DFT results

Task: estimate the DFT (PBE) result for D019 MoRh3 (P63/mmc).
Answer: calculated E<sub>g</sub> 0.0 eV

Task: estimate the DFT (PBEsol) result for C substituting for N (site 5 of 8) in GeSi<sub>2</sub>N<sub>4</sub> (Pm) (1 in 16).
Answer: calculated largest eigenvalue gap in the neighborhood of the Fermi level 2.503 eV and calculated HOMO-LUMO energy gap ΔE<sub>HL</sub> 0.364 eV

Q: What does DFT-LDA give for Co<sub>3</sub>NiAl<sub>4</sub> (Im-3m) (remark: doubtful)?
A: The mixing energy relative to CoAl and NiAl in the Pm-3m structure is 16.21 meV/atom.

Task: estimate the DFT-LDA result for neutral interstitial O in potassium iodide (KI) (Fm-3m) (32-atom cell, K-rich) (remark: doubtful: it includes the strain energy of another functional's geometry).
Answer: E<sub>f</sub> 0.1 eV

Q: What does r2SCAN+rVV10 give for the neutral Al vacancy (site 2 of 2) in D022 zirconium trialuminide (36-atom cell, Al-rich) (remark: doubtful: it includes the strain energy of another functional's geometry)?
A: The E<sub>f</sub> is 2.6 eV.

Task: estimate the PET-MAD-S 1.6 (machine-learned potential) result for the neutral S vacancy (site 2 of 4) in NbMo<sub>3</sub>S<sub>8</sub> (Pmm2) (24-atom cell, from the pure elements) (remark: doubtful: it includes the strain energy of another functional's geometry).
Answer: E<sub>f</sub> 3.0 eV

Q: What does hybrid DFT (HSE06) give for 2H-molybdenum diselenide (P6<sub>3</sub>/mmc) (under +3.6% of biaxial strain in the (0001) plane)?
A: The calculated largest eigenvalue gap in the neighborhood of the Fermi level is 1.160 eV and the calculated HOMO-LUMO energy gap ΔE<sub>HL</sub> is 1.160 eV.
Measurements on unstrained MoSe2 (2H, P63/mmc) find a band gap of 1.16 eV (single crystal, 300 K, FTIR transmission).

Task: estimate the DFT (PBEsol) result for RuNiSi<sub>2</sub>(110) surface (P4/mmm) (8.2 Å film).
Answer: N(E) within ~0.2 eV of E<sub>F</sub> 0.570 states/eV per atom

Task: estimate the MACE-MPA-0 (machine-learned potential) result for VMo3N4 (P63/mmc).
Answer: elastic constant C<sub>44</sub> 172.4 GPa and ω<sub>max</sub>(Γ) of the simulation cell 611.2 cm⁻¹

Task: estimate the vdW-DF-cx result for Co<sub>2</sub>AgCu(010) surface (Cm) (3.9 Å film) (remark: doubtful: it includes the strain energy of another functional's geometry).
Answer: surface energy per unit area 2.2 J/m^2

Q: What does DFT-LDA give for potassium nitrate phase IV(010) surface (10.6 Å film)?
A: The calculated minimum direct band gap is 2.377 eV.

Task: estimate the DFT-LDA result for a neutral N interstitial in Ag (Fm-3m) (27-atom cell, from the pure elements) (remark: doubtful: it includes the strain energy of another functional's geometry).
Answer: E<sub>f</sub> 2.7 eV

Task: estimate the PW91 result for Al substituting for Ge in magnesium germanium phosphide (MgGeP<sub>2</sub>) (Pna2<sub>1</sub>) (1 in 8).
Answer: calculated largest eigenvalue gap in the neighborhood of the Fermi level 1.413 eV and calculated HOMO-LUMO energy gap ΔE<sub>HL</sub> 0.000 eV
Measurements on undoped MgGeP2 (sphalerite, F-43m) find a band gap of 2.0 eV.

Q: What does DFT-LDA give for a sheet of rhombohedral BiI3 (R-3) (1 layer)?
A: The cleavage energy E<sub>cl</sub> is 0.1 J/m^2.

Q: What does DFT (PBE) give for the neutral C self-interstitial in TaSiC<sub>2</sub> (P6<sub>3</sub>mc) (32-atom cell, from the pure elements)?
A: The E<sub>f</sub> is 1.9 eV.

Task: estimate the PET-OMat-S (machine-learned potential) result for the neutral Au vacancy in purple plague (AuAl<sub>2</sub>) (24-atom cell, Au-rich).
Answer: E<sub>f</sub> 2.7 eV

Task: estimate the DFT (PBE) result for the (11-20) surface of PbSnTe3 (R3m) (8.7 Å film) (remark: doubtful: the gap is so narrow that the bands may be crossed or inverted).
Answer: calculated minimum direct band gap 0.371 eV

Q: What does PET-MAD-S 1.6 (machine-learned potential) give for ordered Sn<sub>0.75</sub>Si<sub>0.25</sub>S<sub>0.25</sub>Se<sub>1.75</sub> (P1)?
A: The polycrystalline transverse sound velocity is 1.543 km s⁻¹ and the Debye temperature from elastic constants is 164.2 K.

Task: estimate the DFT (PBEsol) result for Se substituting for S in a sheet of silicon disulfide (SiS<sub>2</sub>) (1 in 24).
Answer: substitution energy 0.4 eV

Task: estimate the AM05 result for Se substituting for Te in TeS<sub>3</sub> (Im-3m) (1 in 8).
Answer: N(E) within ~0.4 eV of E<sub>F</sub> 0.568 states/eV per atom

Task: estimate the PBE+D3 result for 15R-zinc(II) sulfide(11-20) surface (R3m) (7.6 Å film).
Answer: EA 3.3 eV
Experiment gives ZnS (zincblende, F-43m) an electron affinity of 3.9 eV.

Q: What does HSE06@PBE give for rock-salt magnesium sulphide(001) surface (Fm-3m) (7.8 Å film)?
A: The ionization energy is 6.2 eV.

Q: What does DFT (PBE) give for ordered Zr<sub>0.5</sub>Ti<sub>0.5</sub>O<sub>2</sub>(001) surface (P2<sub>1</sub>) (10.3 Å film)?
A: The ionization energy is 4.3 eV.

Q: What does DFT (r2SCAN) give for N substituting for O (site 4 of 4) in ZnSiO3 (Imm2) (16.7% N)?
A: The lattice parameter a is 2.776 Å, the unit cell dimension b is 10.84 Å, the c-axis lattice parameter is 5.909 Å, the mean dopant-site bond length (CN = 3) is 1.815 Å and the change in average atomic volume is 2.178 %.

Task: estimate the r2SCAN+D3(BJ) result for a two-dimensional (2D) nanosheet of tetragonal cuprous iodide (3 layers).
Answer: cleavage energy E<sub>cl</sub> 0.3 J/m^2

Task: estimate the HSE06@PBE result for ordered Ge<sub>0.5</sub>Si<sub>0.5</sub>O<sub>2</sub>(010) surface (Cmmm) (15.3 Å film).
Answer: ionization energy 9.0 eV

Q: What does DFT (r2SCAN) give for La<sub>4</sub>CuNiO<sub>8</sub> (Cmmm) (remark: doubtful: it includes the strain energy of another functional's geometry)?
A: The heat of formation is -2.9 eV atom⁻¹.

Task: estimate the DFT (PBEsol) result for the (10-10) face of diiron silicide (Fe<sub>2</sub>Si) (P-3m1) (10.1 Å film).
Answer: calculated E<sub>g</sub> 0.0 eV

Q: What does DFT-LDA give for wurtzite aluminum nitride(10-10) surface (10.7 Å film)?
A: The EA is 3.2 eV.
As measured, AlN (P63mc) has an electron affinity of 1.9 eV.

Task: estimate the PBE+D3(BJ) result for Cl substituting for Se (site 2 of 4) in 4Hc-tantalum diselenide (1 in 24).
Answer: substitution energy -0.7 eV

Task: estimate the DFT (PBE) result for a neutral Ge vacancy (site 2 of 2) in HfZrGe2O8 (I-4) (24-atom cell, from the pure elements) (remark: doubtful: it includes the strain energy of another functional's geometry).
Answer: E<sub>f</sub> 10.1 eV

Task: estimate the DFT (PBE) result for P substituting for Ge in ordered Sn<sub>0.875</sub>Ge<sub>0.125</sub> (P-43m) (1 in 4).
Answer: substitution energy 0.3 eV